## In5Ga2N3As4 [R3m]
r2SCAN results
density of states within about 0.4 eV of the Fermi energy: 0.116 states/eV per atom

## sodium lithium magnesium chloride NaLiMgCl4 [P2/m]
SCAN+rVV10 results
calculated band gap: 6.39 eV

## Ag-In-Ga compound AgInGa [Ima2]
LDA results
formation energy per atom: -0.01 eV per atom

## brownmillerite Sr2In2O5, -0.8% strain applied along the [100] axis
r2SCAN+D3(BJ)+SOC results
atomic volume: 15.4 A^3/atom
measured: unstrained Sr2In2O5 (Ima2): volume = 15.46 Å³/atom (diffraction)

## MgTiRhGa [F-43m]
PET-OMat-S+D3(BJ) (machine-learned potential) results
formation energy per atom: -0.55 eV per atom

## GeSi2 [Imma], P = 2 GPa
N12-SX results
calculated band gap: 1.10 eV

## sodium lead cadmium chloride Na2PbCdCl6 [R3], +0.5% strain applied along the [1-100] axis
PBEsol results
ε(0): 10.4

## hexagonal Ga2S3 [P61], +2% biaxial strain in the (11-20) plane, other dimensions held
r2SCAN results
E_strain: 5.472 meV/atom
mean in-plane normal stress in the tension-positive convention: 1.911 GPa